Simulation summary

[SevenNet-0+D3(BJ) (machine-learned potential)] BiSbS2I2 (Pmn21, orthorhombic): lowest zone-centre optic mode frequency (negative when imaginary) = 27.18 cm⁻¹
[r2SCAN meta-GGA] K2ClBr (R-3m, rhombohedral), +1% equibiaxial strain in (0001), other strain components zero: average nearest-neighbor distance = 3.221 Å, minimum distance from K to its nearest neighbors = 3.195 Å, first-shell K bond distance (max.) = 3.297 Å
[r2SCAN meta-GGA] zirconium germanate (ZrGeO4) (P21/m, monoclinic), P = 6 GPa: mean atomic volume = 10.9 Å^3/atom [observed: ZrGeO4 (I41/a) at ambient pressure: volume 10.41 Å³/atom (diffraction)]
[DFT (PBE)] TiNb2N3 (I4/mmm), -1% uniaxial strain along [110]: a-axis lattice constant = 3.077 Å, lattice constant c = 13.12 Å, calculated density = 7.374 g/cm^3, average nearest-neighbor distance = 2.139 Å, minimum distance from N to its nearest neighbors = 2.112 Å, first-shell N bond distance (max.) = 2.234 Å
[PBE+U] EuInGa2 (I41/amd): highest spin moment of any atom = 6.750 Bohr magnetons
[GFN1-xTB (tight binding)] In8N7As (Fmm2, orthorhombic): lowest zone-centre optic mode frequency (negative when imaginary) = 49.20 cm⁻¹
[DFT (PBE)] Pb2MgS2Se (P3m1), on the lattice of Pb2CdS2Se: calculated VBM–CBM gap = 0.64 eV
[DFT (PBEsol)] NiCuAl2 (P2/m), -0.5% biaxial strain in the (001) plane: mean atomic volume = 12.6 Å^3/atom
[CHGNet 0.3.0 (machine-learned potential)] Na3As (P63/mmc): mean atomic volume = 25.6 Å^3/atom [observed: volume 25.17 Å³/atom (diffraction)]
[PET-MAD-S 1.6 (machine-learned potential)] δ′-Ti2N (I41/amd), -0.8% biaxial strain in the (001) plane: mean atomic volume = 12.4 Å^3/atom [observed: unstrained Ti2N (I41/amd): volume 12.58 Å³/atom (diffraction)]
[DFT (PBE)] CuPt-ordered InGaSb2 (R3m, rhombohedral), uniaxial strain ε = +1.2% along [0001]: avg. transverse strain εT = -0.241 %
[DFT (PBE)] CuO (P42/mmc), +2% biaxial strain in the (001) plane: a-axis lattice constant = 3.018 Å, lattice constant c = 5.105 Å, calculated density = 5.683 g/cm^3, average nearest-neighbor distance = 1.976 Å, minimum distance from Cu to its nearest neighbors = 1.976 Å, first-shell Cu bond distance (max.) = 1.976 Å [observed: unstrained CuO (monoclinic, C2/c): density 6.4 g/cm³ (298 K)]
[PET-OMAD-S (machine-learned potential)] In5Sb4Bi (I-4m2, tetragonal): bulk elastic modulus = 43 GPa
[r2SCAN meta-GGA] orthorhombic ZnSiN2 (Pna21), +0.5% uniaxial strain along [100]: calculated Eg (direct) = 4.198 eV
[PET-OMat-S (machine-learned potential)] NbMo (Cmmm, orthorhombic), (100) in-plane biaxial strain of +3%: mean atomic volume = 17.5 Å^3/atom
[DFT (PBE)] GeSb2S4, sheet (remark: doubtful): VBM depth below vacuum = 6.01 eV